Simulation summary

| Crystal | Space group | System | Theory | Remark | Result | experiment |
|---|---|---|---|---|---|---|
| Lu5Se4O | I4/mmm | - | HSE06 | - | volume 21 Å3/atom | - |
| S4 Se1 Ti1 | P2/m | (100) in-plane biaxial strain of -3.6%, no out-of-plane cell relaxation | r2SCAN+D3(BJ) | - | median optical excitation energy 2.569 eV; ΔE vs. the undeformed cell 33.08 meV per atom; mean in-plane stress σ∥ (positive = tensile) -7.597 GPa | - |
| As1 Br1 Te1 | P3m1 | - | DD-r2SCANH | - | calculated direct gap Eg,dir 1.514 eV | - |
| C2 Cs1 Pd1 Rb1 | P3m1 | - | r2SCAN | - | volume 28 Å3/atom | - |
| ordered Cd0.75Hg0.25S0.75Se0.25 | Amm2 | - | HSE06 | - | formation energy per atom -0.6 eV per atom | - |
| Ca4 Hf1 O8 Pt1 | P2/m | (010) in-plane biaxial strain of -4.5%, no out-of-plane cell relaxation | HSE06 | - | strong-absorption onset (α = 10 μm⁻¹) 4.956 eV; R at 589 nm 12.21 %; optical constant n at 589 nm 2.075; optical extinction coefficient at a wavelength of 589 nm 0.000; optical constant n at 193 nm 2.409; optical extinction coefficient at a wavelength of 193 nm 0.940 | - |
| copper(II) molybdate (CuMoO4) | Cmcm | - | HSE06 | - | largest local spin magnetic moment μ_spin 0.770 μB | - |
| Pb5 S8 Zn3 | Pm | - | TM | - | calculated band gap 1.0 eV | - |
| Ga1 Nb1 O6 Pb2 | Fm-3m | - | r2SCAN | - | formation energy per atom -2.1 eV per atom | - |
| 2,5-dithiobiurea (C2H6N4S2) | P2_1/c | - | RS-DDH | - | calculated band gap 3.7 eV | - |
| Ge1 Ni5 | C2/m | (100) biaxial strain, ε = +1% | r2SCAN | - | lattice constant a 7.696 Å; lattice parameter b 3.595 Å; lattice parameter c 5.005 Å; density ρ 9.202 g/cc; mean NN distance 2.446 Å; minimum distance from Ni to its nearest neighbors 2.439 Å | - |
| Nb1 O8 Ru3 | C2/m | - | MN15-L | - | density of states N(E) averaged over approximately EF ± 0.4 eV 0.604 states/eV per atom | - |
| In1 Mo3 O9 | P6mm | uniaxial [0001] strain of +3.6% | r2SCAN | - | magnetic moment per atom 0.1 μB/atom | - |
| arsenic monosulfide (AsS) | C2/c | - | mBEEF | doubtful: it includes the strain energy of another functional's geometry | formation energy per atom -0.2 eV per atom | formation enthalpy -31 kJ/mol (β, 298.15 K) |
| Ta3N5 | Cmcm | -1.5% uniaxial strain along [001] | r2SCAN | doubtful | harmonic average of the effective mass of holes over crystal directions 0.561 m0 | - |
| AgHg2GaTe4 | I-42m | -0.75% biaxial strain in the (001) plane | mBEEF | - | calculated band gap 0.0 eV | - |
| Al3Ga3S6TeSe2 | Cm | - | PBEsol | - | volume 23 Å3/atom | - |
| In5 Mn1 Pd4 | P4/mmm | - | r2SCAN | doubtful: it includes the strain energy of another functional's geometry | formation energy per atom -0.4 eV per atom | - |
| Hg1 Pb1 S1 | P3m1 | - | r2SCAN | - | calculated direct gap Eg,dir 1.369 eV | - |
| Co1 Ni1 Pt2 W2 | P4mm | - | MACE-MPA-0 (machine-learned potential) | - | elastic stiffness constant C44 155.7 GPa; νH 0.312; longitudinal wave velocity of the polycrystalline aggregate 5.054 km/s; vt (polycrystal) 2.642 km/s; elastic Debye temperature θD 363.7 K | - |
| Ca1 F6 Mo1 | Fm-3m | - | PBEsol | - | calculated band gap 0.0 eV | - |
| Ca1 Fe1 O1 Te1 | P2_1/m | (001) biaxial strain, ε = -1% | B3PW91 | - | magnetic moment per atom 0.0 μB/atom | - |
| Ag1 Au2 Pb1 | Cmc2_1 | with the lattice vectors of AgAu2Sn | PBEsol | - | mean NN distance 2.817 Å; ⟨dNN⟩ (Pb site, 13-fold coordination) 3.086 Å | - |
| As3 B2 In1 | P6_3/m | - | r2SCAN+rVV10 | - | volume 21 Å3/atom | - |
| Ga2S3 | I41md | - | PET-OMat-S+D3(BJ) (machine-learned potential) | - | volume 24 Å3/atom | Ga2S3 (Cc): volume 21.34 Å³/atom (294 K, diffraction) |
| ordered RbInAs0.75P0.25 | P1 | - | HSE06 | - | formation energy per atom -0.5 eV per atom | - |
| Ni1 Ti7 | I4/mmm | - | BEEF-vdW | - | R at 589 nm 56.75 %; optical constant n at 589 nm 2.796; optical extinction coefficient at a wavelength of 589 nm 3.383; optical constant n at 193 nm 1.166; optical extinction coefficient at a wavelength of 193 nm 2.088 | - |
| NbW4Cr5 | P4/mmm | - | LDA | - | volume 13 Å3/atom | - |
| Ca2ZnNSb | P21/m | +0.5% biaxial strain in the (100) plane | vdW-DF3-opt1 | - | calculated direct gap Eg,dir 0.761 eV | - |
| ordered CsCaP0.5As0.5 | P4mm | with the lattice vectors of Cs2Sr2PAs | PBEsol+D3(BJ) | - | calculated direct gap Eg,dir 1.697 eV | - |
| Ir2 Pd3 Ru1 Si3 | Cm | - | HSE06 | doubtful: it includes the strain energy of another functional's geometry | energy difference ΔE with respect to the Amm2 ordered configuration 0.305 meV per atom | - |
| MnCN2 | P63/mmc | - | PBEsol+SOC | not the ground state | magnetic moment per atom 1.2 μB/atom | - |